| formula | symmetry | case | theory | remark | result | experiment |
|---|---|---|---|---|---|---|
| Sr$_{2}$Mg$_{2}$HfScPt$_{4}$ | C222 | - | r²SCAN | - | lattice parameter along the a axis 6.160 Å; lattice parameter b 11.83 Å; c-axis lattice parameter 6.161 Å; theoretical density 9.082 g cm⁻³; average nearest-neighbor distance 2.813 Å | - |
| ZrTaMo2 | Fm-3m | - | SCAN+rVV10 | - | DOS near E$_{F}$ (about ±0.2 eV) 1.105 states/eV per atom; mean magnitude of the group velocity on the Fermi surface 5.443 10⁵ m/s | - |
| Cu2AuBiSe4 | I-42m | - | HSE | - | DOS near E$_{F}$ (about ±0.4 eV) 0.308 states/eV per atom | - |
| RbGaH | R$\bar{3}$m | - | GGA-PBEsol | - | VRH shear modulus G 11.35 GPa; Hill Young's modulus E$_{H}$ 27.72 GPa; C11 44.90 GPa; C12 10.98 GPa; C13 7.11 GPa; C33 20.64 GPa | - |
| Sc6In3PN2 | C2/m | - | PET-OMat-S (machine-learned potential) | - | bulk modulus B 82 GPa | - |
| Y$_{6}$ZnGeN$_{8}$ | P$\bar{4}$2m | - | Hartree-Fock | - | calculated direct band gap 8.093 eV | - |
| CaAuAl | P$\bar{6}$2m | same cell size and shape as CaCuAl | r2SCAN+SOC | - | DOS near E$_{F}$ (about ±0.2 eV) 0.490 states/eV per atom | - |
| L21 NbCo$_{2}$Al | - | - | BEEF-vdW | - | DOS near E$_{F}$ (about ±0.2 eV) 0.268 states/eV per atom; mean magnitude of the group velocity on the Fermi surface 3.599 10⁵ m/s; degree of spin polarisation around E$_{F}$ 94.60 %; maximum spin magnetic moment on a single atom 1.044 Bohr magnetons | ordered moment 0.67 μB (for Co) |
| RbMgH$_{3}$ (rubidium magnesium hydride) | R$\bar{3}$m | - | r2SCAN+SOC | - | calculated band gap 3.4 eV | - |
| Mg6HfO8 | Fm-3m | - | GGA-PBEsol | - | VRH shear modulus G 93.56 GPa; Hill Young's modulus E$_{H}$ 226.7 GPa; C11 221.7 GPa; C12 85.54 GPa; C44 115.8 GPa | - |
| KLiTe | P4/nmm | - | optB88-vdW | - | average electron effective mass 0.25 m_e | - |
| Mg$_{2}$Zr$_{2}$Li | I4/mmm | - | r²SCAN | - | average volume per atom 21 A^3/atom | - |
| InGa$_{4}$P$_{4}$Sb | R3m | under +2.25% shear between [11$\bar{2}$0] and [1$\bar{1}$00] | GGA-PBEsol | - | strain energy 1.274 meV atom⁻¹; shear stress 0.901 GPa | - |
| MnFeCo$_{2}$Ni$_{6}$ | Pm | - | AM05 | - | magnetic moment 1.2 μB per atom | - |
| orthorhombic perovskite cadmium metastannate | - | - | r²SCAN | without LO-TO splitting | highest optical phonon frequency at Γ 713 1/cm | - |
| CoCu$_{2}$In$_{2}$ | P3m1 | under 16 GPa | r2SCAN+rVV10 | - | magnetic moment 0.3 μB per atom | - |